Computed values

As2Ga4PSb (space group Amm2, orthorhombic) | PBE | volume 24.5 Å³ per atom
ordered W0.5Mo0.5O3 (space group Amm2, orthorhombic), -1.5% uniaxial strain along [010] | PBE (remark: doubtful) | hole mass (harmonic mean over directions) 1.639 m_e
CoMo2 (space group Fm-3m, cubic), at 6 GPa | PBEsol | volume 14.8 Å³ per atom
WMo3SSe7, sheet, +2% biaxial strain in its plane | r2SCAN (remark: doubtful) | electron affinity 4.38 eV
RuCo3GeSi3 (space group R3), +0.8% uniaxial strain along [11-20] | PBE | volume 12.0 Å³ per atom
ordered W0.25Mo0.75Te2 (space group Imm2, orthorhombic) | HSE06 | theoretical smallest direct gap 1.304 eV
NiAl7 (space group P-6m2) | SCAN | density of states within about 0.2 eV of the Fermi level 0.380 states/eV per atom
CaCl2 (calcium chloride) (space group Fm-3m, cubic), +2% biaxial strain in the (001) plane | AM05 | lowest optical phonon at the zone centre (negative if imaginary) 129.6 cm⁻¹ | mean electronic relative permittivity 3.106 | long-wavelength refractive index (mean over directions) 1.762 | birefringence (extraordinary less ordinary index) -0.003 [experiment: unstrained CaCl2 (Pnnm): refractive index 1.52 (at 589 nm, 298 K)]
In2GeSiO7 (space group C2/m), C2/m order with 0% unlike pairs | r2SCAN | density 5.334 g/cm³ | mean distance to the nearest neighbour 1.763 Å | lattice constant a 10.48 Å | lattice constant b 8.740 Å | lattice constant c 6.689 Å | β of the conventional cell 116.0 °
HfMgO5Ti (space group Amm2, orthorhombic), -1% biaxial strain in the (100) plane | PBEsol | volume 12.1 Å³ per atom
AgCu5Sn2 (space group Pmm2, orthorhombic), +1.6% biaxial strain in the (001) plane | r2SCAN (remark: doubtful: the k-mesh, or the interpolation on it, may be too coarse) | lattice constant b 5.882 Å | lattice constant c 4.676 Å | shortest distance from Cu to its first shell of neighbours 2.601 Å | longest distance from Cu to its first shell of neighbours 3.253 Å
hexagonal-diamond germanium, -3% biaxial strain in the (0001) plane | HSE06 | theoretical smallest direct gap 0.230 eV
ScB3N4 (space group Pmm2) | LDA (remark: doubtful: it includes the strain energy of another functional's geometry) | formation energy -0.91 eV per atom
HfN3TiZr (space group P3m1, trigonal) | PET-MAD-S 1.6 (machine-learned potential) | shear modulus (Hill average) 140.6 GPa | Young's modulus (Hill average) 348.2 GPa | elastic constant C11 391.8 GPa | elastic constant C12 112.5 GPa | elastic constant C13 154.7 GPa | elastic constant C33 372.3 GPa
Na2HCl (space group R-3m), +1% biaxial strain in the (0001) plane | PBEsol (remark: without LO-TO splitting) | highest zone-center phonon frequency 647 cm⁻¹
CaYScTe2Se2 (space group P2/m) | optB88-vdW | formation energy -1.73 eV per atom
Ti2V2Si3Pd (space group Pmmm) | r2SCAN | density of states within about 0.2 eV of the Fermi level 0.658 states/eV per atom
Ca5CdO6 (space group Cm, monoclinic), +1.5% uniaxial strain along [100] | PBEsol | mean electron effective mass 0.42 electron masses
FInMnO5Sr2 (space group Pmmm, orthorhombic) | PBEsol (remark: not the ground state) | formation energy -2.30 eV per atom
MoS4Ta (space group Pm, monoclinic) | optB88-vdW | volume 19.0 Å³ per atom
IrO4Pt (space group P-3m1, trigonal) | PBE+D3(BJ) | bulk modulus 80 GPa
AgFSSr (space group P4/nmm, tetragonal) | LAK | hole mass (harmonic mean over directions) 0.991 m_e
GeO8Ti2Zr (space group Imm2, orthorhombic) | PBE | density 4.852 g/cm³ | mean distance to the nearest neighbour 1.949 Å | lattice constant a 6.562 Å | lattice constant b 6.648 Å | lattice constant c 6.082 Å | mean distance from the Ge site to its 6 nearest neighbours 1.942 Å
NbS4W, 2D form | r2SCAN | density of states within about 0.2 eV of the Fermi level 0.408 states/eV per atom
CsCl-type AuLu, -1% biaxial strain in the (111) plane | PET-OMat-S (machine-learned potential) | energy relative to the unstrained cell 2.035 meV/atom | mean in-plane stress, positive in tension -1.501 GPa
Cs2F6LaNa (space group Fm-3m, cubic) | PBE0@PBE | theoretical smallest direct gap 9.566 eV
chloromagnesite (magnesium chloride), +1% biaxial strain in the (0001) plane | PBE+D3(BJ) | volume 22.4 Å³ per atom [experiment: unstrained MgCl2 (R-3m): volume 21.88 Å³/atom (diffraction)]
Co2Ni3Si10 (space group I4/mmm), -3% biaxial strain in the (001) plane | PBE | density of states within about 0.4 eV of the Fermi level 0.206 states/eV per atom
B4FeMnMo4 (space group P4/m, tetragonal), +2% biaxial strain in the (001) plane | PBEsol | strain normal to the (001) plane -1.585 %
C5Mo6 (space group C2/m, monoclinic) | PET-OMat-S (machine-learned potential) (remark: without LO-TO splitting) | highest zone-center phonon frequency 728 cm⁻¹
Al2C3Ti5 MAX phase, +0.5% uniaxial strain along [0001] | PBE | density of states within about 0.2 eV of the Fermi level 0.321 states/eV per atom | energy relative to the unstrained cell 0.284 meV/atom | uniaxial stress, positive in tension 1.306 GPa
monoclinic aluminum niobate (space group C2/m, monoclinic) | LDA | theoretical band gap 3.45 eV